* ScYAl2N4 (R3m): r2SCAN calculated smallest valence-to-conduction band gap at the same k-point 1.668 eV
* Ga2AlN3 (I-4m2, #119), same cell size and shape as In2AlN3: r2SCAN calculated smallest valence-to-conduction band gap at the same k-point 1.405 eV; vs experiment: Ga2AlN3 (alloy, P63mc): band gap = 4.09 eV (film, photoluminescence peak)
* HfSiC2 (P3m1), +3% uniaxial strain along [1-100]: HSE06@PBE calculated smallest valence-to-conduction band gap at the same k-point 2.424 eV
* cubic BP, under biaxial strain of +1.5% in the (110) plane, other dimensions fixed: GW (G0W0 from PBE) calculated smallest valence-to-conduction band gap at the same k-point 4.063 eV; vs experiment: BP (F-43m): smallest direct gap = 4.25 eV (film, photo- and electroreflectance)
* BaSe (Fm-3m), on the lattice of BaS: PBE+D3(BJ) calculated smallest valence-to-conduction band gap at the same k-point 1.846 eV; vs experiment: unstrained BaSe (NaCl type, Fm-3m): smallest direct gap = 3.66 eV (single crystal, 2 K, direct gap at X point)
* ordered Ge0.5Si0.5C (P-4m2, #115), +1% uniaxial strain parallel to [001]: GW (G0W0 from PBE) calculated smallest valence-to-conduction band gap at the same k-point 2.610 eV
* beta-cristobalite SiO2 (I-42d, #122), under 2 GPa: PBEsol calculated smallest valence-to-conduction band gap at the same k-point 6.030 eV; vs experiment: SiO2 (P42/mnm) at ambient pressure: optical gap = 8.75 eV (single crystal, 290 K, optical absorption threshold)
* ordered Sn0.5Ge0.25Si0.25 (P-4m2, #115), +3% uniaxial strain parallel to [001]: LDA (remark: doubtful: the gap is so narrow that the bands may be crossed or inverted) calculated smallest valence-to-conduction band gap at the same k-point 0.152 eV
* HgBe2S3 (P3m1, #156): GLLB-SC calculated smallest valence-to-conduction band gap at the same k-point 2.239 eV
* NaCl-type CaTe: TASK calculated smallest valence-to-conduction band gap at the same k-point 3.818 eV
* KLuS2 (R-3m): PBEsol calculated smallest valence-to-conduction band gap at the same k-point 2.970 eV
* KSnP (P63mc, #186): HSE06@PBE calculated smallest valence-to-conduction band gap at the same k-point 1.578 eV
* half-Heusler HfNiSn (F-43m, #216), under 8 GPa: GW (G0W0 from PBE) calculated smallest valence-to-conduction band gap at the same k-point 1.833 eV
* rocksalt MgO, +2.4% equibiaxial strain in (001): GW (G0W0 from PBE) calculated smallest valence-to-conduction band gap at the same k-point 6.717 eV; vs experiment: unstrained MgO (Fm-3m): band gap = 8.0 eV (probably optical gap)
* ordered Mg0.5Cd0.5S (P-4m2, #115): GW (G0W0 from PBE) calculated smallest valence-to-conduction band gap at the same k-point 3.337 eV
* rutile SnO2 (P42/mnm, #136), +1.5% equibiaxial strain in (001): HSE06 calculated smallest valence-to-conduction band gap at the same k-point 2.477 eV; vs experiment: unstrained SnO2 (tetragonal, P42/mnm): band gap = 3.6 eV
* zinc-blende GaP (F-43m): HSE06@PBE calculated smallest valence-to-conduction band gap at the same k-point 2.768 eV; vs experiment: smallest direct gap = 2.77 eV (298 K, spectroscopic ellipsometry)
* AlBP2 (P-4m2, #115), -0.75% equibiaxial strain in (110): PBE0@PBE calculated smallest valence-to-conduction band gap at the same k-point 2.008 eV
* rutile GeO2 (P42/mnm): LDA calculated smallest valence-to-conduction band gap at the same k-point 1.277 eV; vs experiment: band gap = 4.68 eV (rutile, 10 K, optical absorption)
* Al3Sb2As (I-4m2): B3PW91 calculated smallest valence-to-conduction band gap at the same k-point 1.988 eV
* AlSb (F-43m), at 4 GPa: PBE calculated smallest valence-to-conduction band gap at the same k-point 1.845 eV; vs experiment: AlSb (sphalerite, F-43m) at ambient pressure: smallest direct gap = 2.38 eV
* KF (Fm-3m), at 6 GPa: PBE0 calculated smallest valence-to-conduction band gap at the same k-point 9.947 eV; vs experiment: KF (rocksalt, Fm-3m) at ambient pressure: band gap = 10.7 eV
* beta-H2CdO2, -2.4% equibiaxial strain in (0001): GW (G0W0 from PBE) calculated smallest valence-to-conduction band gap at the same k-point 3.907 eV
* MgHgS2 (P-4m2), -2% uniaxial strain along [001]: GW (G0W0 from PBE) calculated smallest valence-to-conduction band gap at the same k-point 1.981 eV